Computed values

A carbon substitutional on nitrogen (C(N)) in BN [P63/mmc] was studied in the study of a defect (r2SCAN+rVV10, against HSE06's band edges, with one trapped carrier's self-interaction removed), where its mid-gap defect formation energy in the most favourable chemical-potential limit equals 1.52 eV.
Mg2GeSeBrCl3 [P3m1] was studied in DFT-r2SCAN, where its magnetic moment per atom equals 0.00 μ_B/atom.
Within DFT-r2SCAN, Al3CuPd2 [P-3m1] is found to have a theoretical density of 7.17 g/cc, a formation energy ΔEcp relative to the most competing phases of 15 meV per atom, a cohesion energy of 4.50 eV atom⁻¹ and a density of states at the Fermi level of 0.21 per eV per atom.
Within DFT-r2SCAN, AlGa2Ni3 [P-3m1] is found to have a theoretical density of 8.00 g/cc, a formation energy ΔEcp relative to the most competing phases of 24 meV per atom, a cohesion energy of 4.34 eV atom⁻¹ and a density of states at the Fermi level of 0.41 per eV per atom.
Within r2SCAN+U, Cu4BaNaKO8 [Fmm2] is found to have a magnetic moment per atom of 0.00 μ_B/atom.
Within DFT-r2SCAN, Sc2BaTe4 [Cmcm] is found to have a calculated band gap of 0.47 eV.
Ni3V2O8 [Pmna] was studied in r2SCAN+U, where its mean atomic volume equals 10.7 Å^3/atom. Experiment gives Ni3V2O8 (Cmce) a volume of 10.65 Å³/atom (diffraction).
ordered Hf0.5Zr0.5O2 [P-4m2] was studied in DFT-HSE06, where its calculated minimum direct energy gap equals 6.05 eV, its calculated band-gap energy (incl. SOC) equals 5.97 eV, its theoretical density equals 8.31 g/cc and its formation energy ΔEcp relative to the most competing phases equals 42 meV per atom.
Within DFT-HSE06, Al3BC [P63/mmc] is found to have a calculated band gap of 0.99 eV.
CaY2AlO5Cl [P4/nmm] was studied in DFT-HSE06, where its calculated minimum direct energy gap equals 5.28 eV.
Within optB86b-vdW, Ca2Dy15I16Cl31 [P1] is found to have a formation enthalpy of -2.08 eV atom⁻¹.
A neutral Mn vacancy in MnCo4Al5 [P4/m] (Mn-rich) was studied in DFT-r2SCAN, where its defect formation energy equals 0.99 eV.